InBi in #194 by PBE+D3(BJ) → volume 30.2 Å^3/atom; vs lab value: InBi (P4/nmm): volume 29.88 Å³/atom (diffraction)
W$_2$Mo$_2$SSe$_7$ in #156, -1% (0001) biaxial strain by GFN1-xTB (tight binding) → volume 18.7 Å^3/atom
HgCd$_4$S$_5$ in #160 by PET-OMat-S (machine-learned potential) → volume 26.3 Å^3/atom
Al in Fm-3m by DFT (r2SCAN) → volume 15.9 Å^3/atom; vs lab value: volume 16.60 Å³/atom (diffraction)
Ta$_3$TiO$_8$ in #71, pressurized to 20 GPa by DFT (PBEsol) → volume 10.7 Å^3/atom
Au$_2$CdGeSe$_4$ in #121 by DFT (r2SCAN) → volume 26.1 Å^3/atom
Hg$_5$Se$_4$Te in #119 by DFT (r2SCAN) → volume 30.8 Å^3/atom
willemite-II Si3N4 in I-43d, at 4 GPa by DFT (PBEsol) → volume 9.5 Å^3/atom; vs lab value: Si3N4 (P63/m) at ambient pressure: volume 10.40 Å³/atom (295 K, diffraction)